When LaNi5Sn (P63/mmc) is measured, a = 4.958 Å. LaNi5Sn (space group P63/mmc) was studied in PBE, where its length of lattice vector a equals 4.942 Å and its length of lattice vector c equals 19.86 Å. Within LDA, Ta₆CN₂ (space group #149) (uniaxially strained by -1.2% along [0001]) is found to have a length of lattice vector a of 5.292 Å, a length of lattice vector c of 4.824 Å, a theoretical density of 15.98 g/cm³, an average nearest-neighbor distance ⟨dNN⟩ of 2.138 Å, a minimum distance from Ta to its nearest neighbors of 2.136 Å and a longest Ta–X distance (X = first-shell neighbor) of 2.146 Å. Experimentally, unstrained Zr2Ni (CuAl2 (C16) type, I4/mcm) has a = 6.483, c = 5.267 Å (298 K). Experimentally, unstrained Zr2Ni (I4/mcm) has a density of 7.234 g/cm³ (single crystal, 293 K). Within PBE, C16 Zr₂Ni (space group #140) (biaxially strained by +2% in the (001) plane) is found to have a length of lattice vector a of 6.630 Å, a length of lattice vector c of 5.123 Å, a theoretical density of 7.113 g/cm³, an average nearest-neighbor distance ⟨dNN⟩ of 2.717 Å, a minimum distance from Zr to its nearest neighbors of 2.795 Å and a longest Zr–X distance (X = first-shell neighbor) of 3.514 Å. In experiments on SrTiO3 (tausonite, cubic perovskite, Pm-3m), the density is 5.12 g/cm³. Within PBE, SrTiO3 (space group Amm2) is found to have a length of lattice vector a of 3.932 Å, a lattice parameter b of 5.592 Å, a length of lattice vector c of 5.610 Å, a theoretical density of 4.940 g/cm³ and an average nearest-neighbor distance ⟨dNN⟩ of 2.065 Å. Within r²SCAN, Si₄C₃Ge (space group #38) (uniaxially strained by +2.4% along [010]) is found to have a length of lattice vector a of 3.194 Å, a lattice parameter b of 6.821 Å, a length of lattice vector c of 9.373 Å, a theoretical density of 3.594 g/cm³, an average nearest-neighbor distance ⟨dNN⟩ of 1.963 Å and a minimum distance from Ge to its nearest neighbors of 2.233 Å. HfSi₃C₂Ge₂ (space group #156) (pressurized to 15 GPa) was studied in PBEsol, where its length of lattice vector a equals 2.986 Å, its length of lattice vector c equals 13.76 Å, its theoretical density equals 6.750 g/cm³, its average nearest-neighbor distance ⟨dNN⟩ equals 2.070 Å and its mean distance d_avg of the 10 nearest atoms from the Hf site equals 2.871 Å. La₂NiIn₅Ga₅ (space group #119) (biaxially strained by +1.6% in the (001) plane) was studied in PBE, where its length of lattice vector a equals 4.685 Å, its length of lattice vector c equals 28.77 Å, its theoretical density equals 6.623 g/cm³, its average nearest-neighbor distance ⟨dNN⟩ equals 2.776 Å, its minimum distance from Ni to its nearest neighbors equals 2.652 Å and its longest Ni–X distance (X = first-shell neighbor) equals 2.653 Å. Experiment gives CsAlMo2O8 (P-3m1) a = 5.551, c = 8.037 Å (295 K). cesium aluminum molybdate (space group #164) was studied in PBEsol, where its length of lattice vector a equals 5.580 Å, its length of lattice vector c equals 7.974 Å, its theoretical density equals 3.705 g/cm³ and its average nearest-neighbor distance ⟨dNN⟩ equals 1.894 Å. Fe2Co3Ni3 (space group P4mm) (+3% biaxial strain in the (110) plane) was studied in PBEsol, where its length of lattice vector a equals 3.507 Å, its length of lattice vector c equals 7.164 Å, its theoretical density equals 8.765 g/cm³, its average nearest-neighbor distance ⟨dNN⟩ equals 2.420 Å, its minimum distance from Ni to its nearest neighbors equals 2.420 Å and its longest Ni–X distance (X = first-shell neighbor) equals 2.538 Å. Within PBE, Ge₅Si₂C₃ (space group #160) is found to have a length of lattice vector a of 3.470 Å, a length of lattice vector c of 44.66 Å, a theoretical density of 4.873 g/cm³, an average nearest-neighbor distance ⟨dNN⟩ of 2.068 Å, a minimum distance from Si to its nearest neighbors of 1.891 Å and a longest Si–X distance (X = first-shell neighbor) of 2.070 Å. TaCo₆In (space group #194) was studied in PBE, where its length of lattice vector a equals 5.237 Å and its length of lattice vector c equals 8.489 Å. Within PBEsol, tetratantalum hafnium pentacarbide (space group #166) (biaxially strained by -0.5% in the (0001) plane) is found to have a length of lattice vector a of 3.146 Å, a length of lattice vector c of 38.83 Å, a theoretical density of 14.40 g/cm³, an average nearest-neighbor distance ⟨dNN⟩ of 2.223 Å, a minimum distance from C to its nearest neighbors of 2.213 Å and a longest C–X distance (X = first-shell neighbor) of 2.273 Å. YNi4B (space group P6/mmm) was studied in PBEsol, where its length of lattice vector a equals 4.915 Å, its length of lattice vector c equals 6.877 Å, its theoretical density equals 7.721 g/cm³ and its average nearest-neighbor distance ⟨dNN⟩ equals 2.229 Å. AgCu₂Sn (space group #6) (uniaxially strained by +1.2% along [001]) was studied in r²SCAN, where its length of lattice vector a equals 4.822 Å, its lattice parameter b equals 4.392 Å, its length of lattice vector c equals 5.982 Å, its theoretical density equals 9.271 g/cm³, its average nearest-neighbor distance ⟨dNN⟩ equals 2.674 Å and its minimum distance from Cu to its nearest neighbors equals 2.624 Å. Within PBEsol, InAlO₃ (space group #12) is found to have a length of lattice vector a of 12.84 Å, a lattice parameter b of 3.173 Å, a length of lattice vector c of 5.924 Å, a theoretical density of 5.324 g/cm³, an average nearest-neighbor distance ⟨dNN⟩ of 1.843 Å and a β angle of the conventional unit cell of 101.2 deg. Y₃Fe₂Ga₉ (space group #12) was studied in PBE, where its length of lattice vector a equals 13.06 Å, its lattice parameter b equals 9.459 Å, its length of lattice vector c equals 4.233 Å and its β angle of the conventional unit cell equals 108.7 deg. FeCoPd (space group #107) was studied in PBE, where its length of lattice vector a equals 2.813 Å, its length of lattice vector c equals 9.828 Å, its theoretical density equals 9.446 g/cm³ and its average nearest-neighbor distance ⟨dNN⟩ equals 2.488 Å. Measurements on unstrained SiC (4H, P63mc) find a = 3.073, c = 10.053 Å (300 K, X-ray diffraction) and a density of 3.2 g/cm³. 4H-silicon carbide (space group #186) (biaxially strained by -0.8% in the (112̄0) plane) was studied in PBEsol, where its length of lattice vector a equals 3.067 Å, its length of lattice vector c equals 10.01 Å, its theoretical density equals 3.246 g/cm³, its average nearest-neighbor distance ⟨dNN⟩ equals 1.877 Å, its minimum distance from Si to its nearest neighbors equals 1.876 Å and its longest Si–X distance (X = first-shell neighbor) equals 1.886 Å. Within PBEsol, LaYH2O4 (space group Pm) is found to have a length of lattice vector a of 4.341 Å, a lattice parameter b of 3.742 Å, a length of lattice vector c of 6.159 Å, a theoretical density of 5.134 g/cm³, an average nearest-neighbor distance ⟨dNN⟩ of 1.639 Å and a β angle of the conventional unit cell of 108.2 deg. Pb4Se3S (space group Pm-3m) was studied in PBE, where its length of lattice vector a equals 6.173 Å, its theoretical density equals 7.751 g/cm³ and its average nearest-neighbor distance ⟨dNN⟩ equals 3.086 Å. Experiment gives ScF3 (Pm-3m) a = 4.01 Å (cubic, A-site-vacant perovskite) and a density of 2.53 g/cm³ (293 K). scandium fluoride (space group #221) was studied in PBEsol, where its length of lattice vector a equals 4.017 Å, its theoretical density equals 2.612 g/cm³ and its average nearest-neighbor distance ⟨dNN⟩ equals 2.009 Å. Within PBE, Hf₄CN₃ (space group #221) is found to have a length of lattice vector a of 4.562 Å, a theoretical density of 13.43 g/cm³ and an average nearest-neighbor distance ⟨dNN⟩ of 2.281 Å. Bi₇AsSe₄ (space group #156) was studied in PBE+D3(BJ), where its length of lattice vector a equals 4.112 Å, its length of lattice vector c equals 23.87 Å, its theoretical density equals 8.808 g/cm³, its average nearest-neighbor distance ⟨dNN⟩ equals 2.974 Å, its minimum distance from Se to its nearest neighbors equals 2.918 Å and its longest Se–X distance (X = first-shell neighbor) equals 3.229 Å. TaWMo2Se8 (space group Pmm2) (-1.2% biaxial strain in the (010) plane) was studied in PBE+D3(BJ), where its length of lattice vector a equals 3.278 Å, its lattice parameter b equals 12.69 Å, its length of lattice vector c equals 5.684 Å, its theoretical density equals 8.348 g/cm³, its average nearest-neighbor distance ⟨dNN⟩ equals 2.535 Å and its minimum distance from W to its nearest neighbors equals 2.530 Å.